Calculated properties

PET-MAD-S 1.6 (machine-learned potential) run on orthorhombic Ag2ZnCl4 [Aem2] finished: atomic volume = 26 A^3/atom
MACE-MPA-0 (machine-learned potential) run on tetragonal Ba2InSbO6 [P4/mmm] finished: B0 = 110 GPa
PET-OMAD-S+D3(BJ) (machine-learned potential) run on monoclinic BeZn3S3Se [Cm] finished: B0 = 81 GPa
HSE03 run on rhombohedral Ta3MoC4 [R-3m] finished: theoretical E_gap = 0.0 eV
GGA-PBEsol run on orthorhombic ordered Rb0.25K0.75I [Cmmm] finished: atomic volume = 45 A^3/atom
MS2 run on Ag2CdGeSSe3 [Cm] (remark: doubtful: it includes the strain energy of another functional's geometry) finished: formation energy = -0.3 eV/atom
r²SCAN run on orthorhombic LaZrNO2 [I212121] finished: average electron effective mass = 0.67 m0
DFT-LDA run on Mo7RhNi2 [P3m1], on the lattice of Ru7RhNi2 finished: theoretical E_gap = 0.0 eV
WC run on In2Si5 [R-3m] (remark: doubtful: it includes the strain energy of another functional's geometry) finished: formation energy = 0.3 eV/atom
GGA-PBEsol run on SrNiGa6 [P4/mmm] (remark: without LO-TO splitting) finished: ω_max(Γ) = 251 1/cm
HSE run on tetragonal CsMg4SbAs2 [P4/mmm], (100)-plane biaxial strain: +2%, cell clamped out of plane finished: average electron effective mass = 0.21 m0
r²SCAN run on trigonal Ta4V6PbSi [P-3m1] finished: atomic volume = 16 A^3/atom
AM05 run on AgAuCu3In [P3m1] finished: theoretical E_gap = 0.0 eV
GGA-PBEsol run on cubic YSi3 [Pm-3m] finished: Debye temperature ΘD from the average sound velocity = 463.8 K, second-order elastic constant C11 = 141.7 GPa, second-order elastic constant C12 = 67.31 GPa, second-order elastic constant C13 = 68.53 GPa, second-order elastic constant C33 = 144.5 GPa, second-order elastic constant C44 = 71.90 GPa
DFT-LDA run on tetragonal VMn2Ge [P4/mmm], under biaxial strain of +1.2% in the (100) plane finished: magnetic moment = 0.2 Bohr magnetons per atom
r²SCAN run on AgAlS2 [P42/m] finished: average electron effective mass = 1.23 m0
r2SCAN+rVV10 run on monoclinic C12H16CdN2S8 [C2/m], under biaxial strain of -0.8% in the (010) plane (remark: doubtful) finished: average electron effective mass = 1.64 m0
HSE run on orthorhombic ScTiO3 [Pmn21] finished: mass per unit volume = 4.812 g cm⁻³, average nearest-neighbor distance ⟨dNN⟩ = 2.051 Å, cell parameter a = 2.924 Å, lattice parameter b = 5.827 Å, unit cell dimension c = 11.41 Å, mean radius of the first coordination shell around the titanium site = 2.165 Å
BEEF-vdW run on Ga3Al5N7As [R3m] finished: electronic density of states near the Fermi level (within about 0.4 eV) = 0.092 states/eV per atom
MS2 run on monoclinic MgCu2SiSSe3 [Cm], (001)-plane biaxial strain: +1.6%, cell clamped out of plane finished: average electron effective mass = 0.17 m0
vdW-DF-cx run on rhombohedral FePd2Au [R-3m] finished: theoretical E_gap = 0.0 eV
rVV10 run on triclinic C23H11F5O2S2 [P-1] finished: cell parameter a = 8.144 Å, lattice parameter b = 9.820 Å, unit cell dimension c = 12.36 Å, mass per unit volume = 1.759 g cm⁻³, average nearest-neighbor distance ⟨dNN⟩ = 1.263 Å, shortest center-to-vertex distance in the C coordination polyhedron = 1.083 Å [experimental value: a = 8.326, b = 9.951, c = 12.787 Å (293 K, X-ray diffraction, on the paper's own axes)]
HISS run on orthorhombic Rh2Pd3Pt3 [C222] finished: atomic volume = 14 A^3/atom
DFT-LDA run on HfPtSe4 [P1], Cm order with 33% unlike pairs (remark: doubtful: it includes the strain energy of another functional's geometry) finished: relative energy vs. C2/m ordering = 0.128 meV per atom